Calculated properties

[r2SCAN] VCo [Pm-3m, #221]: largest atomic moment = 1.56 μB, magnetisation = 0.95 T, size of the spin polarisation at Fermi level = 63 %, lead of parallel spins over the best other order = 77 meV per magnetic atom
[HSE06] MgHgSeS [P3m1, #156]: calculated band gap = 1.28 eV
[r2SCAN] LiCePd2As2 [P-3m1, #164]: energy of formation = -0.98 eV/atom
[r2SCAN] Sr2V5O9 [P4/mmm, #123], (101)-oriented surface: surface energy = 1.68 J/m2
[r2SCAN] MnIr8As23 [Pm, #6]: net moment = 0.00 μB/atom
[r2SCAN] zinc-blende gallium antimonide [F-43m, #216], (331)-oriented surface (remark: may be polar): surface energy = 0.73 J/m2
[HSE06] Be2GeSiP4 [I-4, #82]: complexity factor of the holes in HSE06 = 1.8, hole mass in HSE06, in the lightest direction = 0.44 mₑ, hole mass in HSE06, in the heaviest direction = 0.49 mₑ, least vertical distance from the holes' band to the next, near its edge, in HSE06 = 0.03 eV, assured complexity factor of the holes in HSE06 = 1.8, assured density-of-states mass of the holes in HSE06 = 0.68 mₑ
[HSE06] Mg14HgCdO16 [P4/mmm, #123]: net moment = 0.00 μB/atom
[the study of a defect in HSE06 (with r2SCAN+rVV10's lattice and size correction)] tin sesquioxide [R-3, #148], tin-site phosphorus: defect's donor level by HSE06, below the conduction-band bottom = 1.25 eV, defect's acceptor level by HSE06, above the valence-band top = 1.99 eV, defect's deepest level by HSE06, from the nearer band edge = 1.25 eV
[r2SCAN] GdRhIn2 [Cmcm, #63]: density = 9.30 g/cm³, energy above competing phases = -19 meV/atom, cohesive energy = 4.27 eV/atom, states at Fermi level = 0.48 per eV per atom
[r2SCAN] Co21In2B6 [Fm-3m, #225]: net moment = 0.99 μB/atom
[HSE06] Na3GdI3Cl3 [R3, #146]: calculated band gap = 4.17 eV
[r2SCAN] LuVO3 perovskite: largest atomic moment = 1.50 μB, magnetisation = 0.43 T, lead of parallel spins over the best other order = 7 meV per magnetic atom; vs experimental value: ordered moment 1.2 μB (single crystal, for V, single-crystal neutron diffraction and spherical neutron polarimetry)
[r2SCAN] ScZr2NbC4 [Cmmm]: elongation of the equilibrium shape = 1.02, flatness of the equilibrium shape = 1.01, mean surface energy of the equilibrium shape = 1.605 J/m², formation energy of a 5 nm particle = -0.675 eV per atom, sphericity of the equilibrium shape = 0.81
[r2SCAN] Dy2GaSi [Amm2, #38] (remark: 4f levels left out): calculated band gap = 0.00 eV
[r2SCAN+rVV10] K5AuP2 [P63/mmc]: net moment = 0.00 μB/atom
[r2SCAN+rVV10] Cs2HgTe [Fm-3m, #225], (211)-oriented surface (remark: perhaps lowered by a distortion): surface energy = 0.32 J/m2
[r2SCAN+rVV10] beta-PbO [Pbcm]: density = 9.64 g/cm³, energy above competing phases = -193 meV/atom, cohesive energy = 4.24 eV/atom; vs experimental value: density 9640 kg/m³ (yellow, 298 K), cohesive energy 3.4134 eV per atom (yellow, 0 K)
[r2SCAN] gadolinium chloride [Cmcm, #63]: shear modulus = 13 GPa, Young's modulus = 32 GPa
[r2SCAN] magnesium hydroxyfluoride [Pnma, #62]: net moment = 0.00 μB/atom
[r2SCAN] Y6Co2In [Immm, #71]: largest atomic moment = 1.23 μB, magnetisation = 0.02 T, size of the spin polarisation at Fermi level = 0.00 %, lead of parallel spins over the best other order = 5 meV per magnetic atom
[r2SCAN+rVV10] NaInSnSe4 [I-4]: net moment = 0.00 μB/atom
[RPBE] Pd2AuHg [Fm-3m], (211) surface: work function = 4.62 eV
[r2SCAN+rVV10] CaCu [Pnma], no spin: volume = 23.2 Å³/atom
[r2SCAN] Sr2ZnAsN [P21/m, #11]: net moment = 0.00 μB/atom
[r2SCAN+rVV10] NbW [Cmmm, #65]: bulk modulus = 249 GPa
[r2SCAN] RhSn4 [I41/acd, #142]: density = 8.24 g/cm³, energy above competing phases = 35 meV/atom, cohesive energy = 3.86 eV/atom, states at Fermi level = 0.35 per eV per atom
[PBEsol] hexagonal WC [P-6m2], (10-10) surface: surface energy = 4.01 J/m2; vs experimental value: WC (P-6m2): mean surface energy 2.8 J/m²
[r2SCAN] Cu2CdGeTe2Se2 [C2, #5], (100)-oriented surface (remark: may be polar): surface energy = 0.63 J/m2
[r2SCAN+rVV10] Sr3Ge2Se7 [P21/c]: net moment = 0.00 μB/atom
[r2SCAN] Mn12Ge5 [R32, #155]: energy of formation = -0.15 eV/atom
[r2SCAN] Rh5Pt4 [I4/mmm, #139], (301)-oriented surface: adsorption energy of O by r2SCAN = 0.17 eV, adsorption energy of CO by r2SCAN = -2.23 eV, adsorption energy of O less that of CO by r2SCAN = 2.41 eV